formula; symmetry; system; experiment; method; remark; result
As2 I1 P1; P3m1; -; -; PET-OMat-S (machine-learned potential); doubtful: it includes the strain energy of another functional's geometry; ΔEf 0.10 eV/atom
Hf3ZrO8; Amm2; -; -; PBE; -; first-shell Hf bond distance (max.) 2.065 Å
Hg1 Mg2 Se1 Te2; I4̄m2; -; -; PBE; -; volume 32.5 Å³ per atom
high quartz (silicon(IV) oxide); -; +1.5% biaxial strain parallel to (0001), zero out-of-plane strain; -; PBE; -; "total energy per atom referenced to zero strain 5.088 meV atom⁻¹; average in-plane normal stress (+ tensile, − compressive) 4.119 GPa"
Co3 Li4 Nb1 O8; R3̄m; -; -; r2SCAN; -; largest on-site spin moment 2.792 μB
Cd2ZnTe3; P3m1; -2.4% biaxial strain in the (0001) plane; -; bond-order (force field); -; volume 30.8 Å³ per atom
2H-copper aluminum dioxide; -; -; -; PBEsol; -; ΔEf -2.16 eV/atom
Ga1 O6 Sc3; R3; -; -; PBEsol; -; hole conductivity effective mass (directional harmonic mean) 1.305 m₀
Mn2Co2OF6; Fd-3m; -; -; PBE+U; -; volume 12.2 Å³ per atom
Co1 Pd3; P4/mmm; at the lattice parameters of CoNi₃; unstrained Co1 Pd3 (alloy, Fm-3m): ordered moment = 2 μB (for Co, neutron diffuse scattering); rSCAN; -; "density of states within about 0.2 eV of the Fermi energy 0.805 states/eV per atom; average Fermi velocity 3.690 10⁵ m/s; DOS spin polarization near EF -43.02 %; largest on-site spin moment 1.991 μB"
Al6 Ni2 Pt1 Rh3; P4mm; ε_biax = -0.75% in the (001) plane; -; PET-OMat-S (machine-learned potential); -; volume 13.2 Å³ per atom
fluorite titanium(IV) oxide; Fm3̄m; -; -; PW91; doubtful: it includes the strain energy of another functional's geometry; energy difference ΔE with respect to the C2/m phase 307.1 meV atom⁻¹